crystal & symmetry & case & functional & remark & result & observed \\
\hline
CrC2 & P6/mmm & on the lattice of CrB2 & r²SCAN+SOC & - & magnetic moment 0.85 μB per atom & - \\
RuAlCl6 & R-3m & - & DFT-HSE06 & not the ground state & calculated band-gap energy 2.22 eV & - \\
TiSe2 & R3m & - & r²SCAN+rVV10 & - & volume per atom 22.3 Å³/atom & TiSe2 (P-3m1): volume = 21.80 Å³/atom (diffraction) \\
InAl2P3 & I-4m2 & +1% biaxial strain in the (001) plane & MS-B86bl & - & volume per atom 22.7 Å³/atom & - \\
CaSnO3 (calcium tin oxide) & Cmcm & - & r²SCAN+rVV10 & - & calculated band-gap energy 3.21 eV & CaSnO3 (orthorhombic perovskite): band gap = 4.4 eV \\
Li2BeSiSe4 & I-4 & - & TM & - & electron effective mass 0.41 m_0 & - \\
ordered Sn0.375Ge0.625 & Pmm2 & - & DFT-PBEsol & - & lowest optical phonon frequency at Γ (imaginary shown as negative) 42.42 cm^-1 & - \\
AlB5N6 & P3m1 & at 5 GPa & DFT-HSE06 & - & calculated direct band gap 6.386 eV & - \\
Ta2GaB & Cm & - & MS-PBEl & - & mean density of states in a window of roughly ±0.4 eV centred on EF 0.310 states/eV per atom & - \\
InCu & Cmcm & - & DFT (LDA) & - & mean density of states in a window of roughly ±0.2 eV centred on EF 0.349 states/eV per atom; Fermi-surface average of vF 10.60 10⁵ m/s & - \\
KBeAs & P-6m2 & - & PET-MAD-S 1.6+D3(BJ) (machine-learned potential) & without LO-TO splitting & top zone-centre optical mode 549 cm^-1 & - \\
VNbMo4 & P-3m1 & - & HSEsol & - & lowest optical phonon frequency at Γ (imaginary shown as negative) 199.8 cm^-1 & - \\
Cd3SeTe2 & P63mc & - & r²SCAN+D4 & - & E_form -0.58 eV atom⁻¹ & - \\
SrLaAsS & R3m & - & MACE-MPA-0 (machine-learned potential) & - & GH 33.86 GPa; modulus of elasticity (Hill average) 83.88 GPa; elastic stiffness c11 97.43 GPa; elastic stiffness c12 29.40 GPa; elastic stiffness c13 36.07 GPa; elastic stiffness c33 83.84 GPa & - \\
LaNiCu2 & R-3m & - & SevenNet-0 (machine-learned potential) & - & bulk modulus K 87 GPa & - \\
MgPt2Si2 & C2/m & - & r²SCAN+SOC & - & volume per atom 16.4 Å³/atom & - \\
Tl2WO4 (thallium(I) tungstate) & I-42m & - & WC & - & calculated direct band gap 3.573 eV & - \\
Hf2MoCN2 & Imm2 & - & DFT-r2SCAN & - & E_form -1.21 eV atom⁻¹ & - \\
Cd2ZnO3 & Cc & at 2.5 GPa & r²SCAN+D4 & - & volume per atom 14.2 Å³/atom & - \\
ordered PtI0.5Br1.5 & P1 & -3% biaxial strain in the (001) plane, other dimensions held & DD-RSH-CAM & - & calculated band-gap energy 2.70 eV & - \\
SrAg2Cu & R3m & - & MACE-MPA-0 (machine-learned potential) & - & GH 15.81 GPa; modulus of elasticity (Hill average) 41.74 GPa; elastic stiffness c11 78.11 GPa; elastic stiffness c12 38.53 GPa; elastic stiffness c13 20.63 GPa; elastic stiffness c33 49.20 GPa & - \\
Ru5Pt & P-62m & - & BEEF-vdW & - & E_form 0.01 eV atom⁻¹ & - \\
NbPt2S6 & C2/m & - & r²SCAN+rVV10 & - & average nearest-neighbor distance at the 6-coordinate Nb site 2.485 Å & - \\
AgSnGaF6 & P3 & -1.5% biaxial strain in the (0001) plane & PBEsol+D3(BJ) & doubtful: this method may have relaxed the cell to another structure than the given one & volume per atom 12.3 Å³/atom & - \\